Simulation summary

Calculations on TiCu (space group Cmcm) with AM05 yield an energy of formation of -0.02 eV/atom. When TiCu (P4/nmm) is measured, the formation enthalpy is -22.2 kJ/mol (powder, calorimetry).

With HSE06@PBE, we obtain for AlLiO<sub>2</sub> (space group P3m1) a computed band gap of 3.71 eV.

Calculations on tetragonal PtS with LDA (remark: without LO-TO splitting) yield a top optical phonon of 486 cm-1.

Calculations on NiErGe<sub>3</sub> (space group Cmmm) with PBE yield an energy of formation of -0.55 eV/atom.

With r2SCAN, we obtain for Sn<sub>3</sub>VS<sub>8</sub> (space group P2/m) a density of states within about 0.4 eV of the Fermi level of 0.267 states/eV per atom, a spin polarisation near the Fermi level of 66.34 % and a largest spin moment on one atom of 1.165 μB.

Calculations on C14 Os<sub>2</sub>Y ((0001)-plane biaxial strain: -3%) with PET-OMAD-S (machine-learned potential) yield a volume of 17.1 Å³/atom.

Calculations on Sc<sub>2</sub>YN<sub>3</sub> (space group P-3m1) (-2% [0001] uniaxial strain) with PBE (remark: without LO-TO splitting) yield a top optical phonon of 610 cm-1.

With r2SCAN+rVV10, we obtain for rock-salt NaBr (space group Fm-3m) (+3% uniaxial strain along [001]) (remark: doubtful) a lowest optical phonon at the zone centre (negative if imaginary) of 138.6 cm⁻¹.

Calculations on PbGeP<sub>2</sub> (space group P3m1) (cell parameters taken from PbSiP<sub>2</sub>) with RPBE+D3 yield a computed band gap of 0.00 eV.

With LDA, we obtain for Ni<sub>2</sub>LaGe<sub>2</sub> (space group I4/mmm) a density of states within about 0.2 eV of the Fermi level of 0.833 states/eV per atom.

With rev-vdW-DF2, we obtain for Sn3Si3C4Ge2 (space group P3m1) an energy of formation of 0.42 eV/atom.

Calculations on CaSn<sub>2</sub>AsBi (space group P3m1) with PET-OMAD-S (machine-learned potential) yield a lowest optical phonon at the zone centre (negative if imaginary) of 48.00 cm⁻¹.

Calculations on Sn<sub>2</sub>CuCdO<sub>6</sub> (space group R3) with r2SCAN+rVV10 yield a net moment of 0.10 μB/atom.

Calculations on TaScO<sub>4</sub> (space group Cmmm) with PBE yield a lattice constant a of 6.720 Å, a lattice constant b of 6.940 Å, a lattice constant c of 3.137 Å, a density of 6.580 g/cm³ and a mean distance to the nearest neighbour of 2.013 Å.

With PBE+D3, we obtain for SbPF<sub>10</sub> (space group P-1) a mean electron mass of 1.25 m_e.

Calculations on B4 MgS with LDA yield a volume of 22.4 Å³/atom. Experiment gives MgS (Fm-3m) a volume of 17.61 Å³/atom (diffraction).

With MS2, we obtain for SnHfO<sub>4</sub> (space group I4<sub>1</sub>/a) (P = 8 GPa) a hole mass (harmonic mean over directions) of 1.809 m_e.

Calculations on HfSnSe4 (space group P4/mmm) with PET-MAD-S 1.6 (machine-learned potential) yield a volume of 24.7 Å³/atom.

With PBE, we obtain for HfZrSiO6 (space group P3m1) a mean electron mass of 1.51 m_e.

With r2SCAN, we obtain for ordered Sc<sub>0.5</sub>In<sub>0.5</sub>N (space group R-3m) ((0001)-plane biaxial strain: -2.4%) a mean electronic relative permittivity of 7.906.

Calculations on ReWSe<sub>4</sub> (space group P-6m2) (P = 2 GPa) with LDA yield a density of states within about 0.2 eV of the Fermi level of 0.510 states/eV per atom and a largest spin moment on one atom of 0.001 μB.

Calculations on TiTaO<sub>4</sub> (space group Cmmm) ((100)-plane biaxial strain: +0.75%) with PBE yield a longest distance from Ta to its first shell of neighbours of 2.039 Å and a strain normal to the (100) plane of -0.280 %.

Calculations on ordered LiAlSi<sub>0.5</sub>Ge<sub>1.5</sub>O<sub>6</sub> (space group P1) with RPBE yield a mean electron mass of 0.46 m_e.

Calculations on Co (space group Fm-3m) with vdW-DF2 yield a net moment of 1.68 μB/atom. Measurements on Co (Fm-3m) find a saturation moment per atom of 1.7 μB (close-packed cubic).

Calculations on VFeO<sub>4</sub>-II (strained +0.75% in shear between [001] and [010]) with r2SCAN (remark: not the ground state) yield a largest spin moment on one atom of 4.127 μB, an energy relative to the unstrained cell of 0.142 meV/atom and a shear stress of 0.517 GPa. In the lab, unstrained VFeO4 (P-1) shows an ordered moment of 4.51 μB (for Fe, the largest of three sites, along the ellipse's major axis, at 2 K, by neutron diffraction).

With PET-OMat-S (machine-learned potential), we obtain for In2YAl3N6 (space group Cm) (+1% biaxial strain in the (001) plane) a volume of 13.6 Å³/atom.

Calculations on ZnCaO<sub>2</sub> (space group I4<sub>1</sub>/amd) with HSE06@PBE yield a computed smallest direct gap of 4.660 eV.

Calculations on Al<sub>2</sub>GaYN<sub>4</sub> (space group P3m1) with B3LYP yield a computed band gap of 3.45 eV.

Calculations on ScGaO3 (space group C2/m) with SevenNet-0+D3(BJ) (machine-learned potential) (remark: without LO-TO splitting) yield a top optical phonon of 704 cm-1.

With PBEsol, we obtain for Ag2I3 (space group R-3c) a volume of 30.4 Å³/atom.

With SevenNet-0 (machine-learned potential), we obtain for TaHfGeO<sub>6</sub> (space group Imm2) a lowest optical phonon at the zone centre (negative if imaginary) of -156.1 cm⁻¹.

Calculations on B2 FeCo (space group Pm-3m) (-3% [110] uniaxial strain) with RPBE yield a density of states within about 0.2 eV of the Fermi level of 0.610 states/eV per atom, a mean Fermi velocity of 3.881 10⁵ m/s, a spin polarisation near the Fermi level of -51.29 %, a largest spin moment on one atom of 2.871 μB, an energy relative to the unstrained cell of 8.451 meV/atom and a uniaxial stress, positive in tension of -7.480 GPa. In the lab, unstrained FeCo (Pm-3m) shows an ordered moment of 2.9 μB (for Fe, ordered alloy, neutron diffraction and magnetometer).